Computed values

- monoclinic ordered Ge<sub>0.5</sub>Sn<sub>0.5</sub>O (P2<sub>1</sub>/m, monoclinic): PET-OMat-S (machine-learned potential) atomic volume 17 Å^3/atom
- Ga4AsSb3 (Amm2): r²SCAN atomic volume 27 Å^3/atom
- HfMoN2 (P3m1): PBEsol atomic volume 11 Å^3/atom
- orthorhombic ordered FeAs<sub>0.5</sub>Sb<sub>0.5</sub> (Amm2, orthorhombic), +1% biaxial strain in the (001) plane: PBEsol atomic volume 15 Å^3/atom
- hexagonal GaSe (P6<sub>3</sub>/mmc, hexagonal), +3% biaxial strain in the (11-20) plane: PET-OMAD-S (machine-learned potential) atomic volume 21 Å^3/atom; vs experiment: unstrained GaSe (P-6m2): volume = 24.14 Å³/atom (diffraction)
- rhombohedral TlLuO<sub>2</sub> (R-3m, rhombohedral): r²SCAN atomic volume 16 Å^3/atom
- tetragonal WSe<sub>3</sub> (P4/mbm, tetragonal), +1.5% biaxial strain in the (001) plane: PBE+D3(BJ) atomic volume 34 Å^3/atom
- wurtzite InN: PBE atomic volume 16 Å^3/atom; vs experiment: volume = 15.39 Å³/atom (diffraction)
- tetragonal SrAuMnAs<sub>2</sub> (I-4m2, tetragonal): SevenNet-0 (machine-learned potential) atomic volume 22 Å^3/atom
- trigonal MgSnN<sub>2</sub> (P3m1, trigonal): PBEsol atomic volume 14 Å^3/atom
- PdAuAgSn (R-3m), at 5 GPa: PBE atomic volume 18 Å^3/atom
- rhombohedral Si<sub>6</sub>C<sub>5</sub>Ge (R3, rhombohedral): PBEsol atomic volume 12 Å^3/atom
- monoclinic ordered In<sub>0.75</sub>Ga<sub>0.25</sub>N (Pc, monoclinic): PET-OMat-S (machine-learned potential) atomic volume 15 Å^3/atom
- tetragonal Pb<sub>3</sub>Hf<sub>2</sub>S<sub>7</sub> (I4/mmm, tetragonal): PET-OMat-S (machine-learned potential) atomic volume 25 Å^3/atom
- Mg2Zn2S3Se (P3m1): LDA atomic volume 21 Å^3/atom
- TlBiO3 (Pm-3m): PBEsol atomic volume 15 Å^3/atom
- monoclinic ordered WS<sub>0.25</sub>Se<sub>1.75</sub> (Cm, monoclinic), +3% uniaxial strain along [100]: GFN1-xTB (tight binding) atomic volume 19 Å^3/atom
- TiMoGe (R3m): LDA atomic volume 17 Å^3/atom
- tetragonal ordered GeZr<sub>0.5</sub>Ti<sub>0.5</sub>O<sub>3</sub> (P4mm, tetragonal): LDA atomic volume 12 Å^3/atom
- monoclinic Ta<sub>3</sub>VN<sub>4</sub>O<sub>4</sub> (Cm, monoclinic), +1.5% uniaxial strain along [010]: RPBE atomic volume 14 Å^3/atom
- orthorhombic Ba<sub>2</sub>SrTi<sub>3</sub>O<sub>9</sub> (Amm2, orthorhombic), -1.5% biaxial strain in the (001) plane: PBEsol atomic volume 12 Å^3/atom
- Sn2CSi5 (Cmm2), -2% uniaxial strain along [100]: PBEsol atomic volume 20 Å^3/atom
- HfZrMn4 (P63mc), spins ferromagnetic: PBEsol atomic volume 14 Å^3/atom
- α-NiS, +1.5% uniaxial strain along [1-100]: PBE atomic volume 13 Å^3/atom; vs experiment: unstrained NiS (P63/mmc): volume = 13.71 Å³/atom (300 K, diffraction)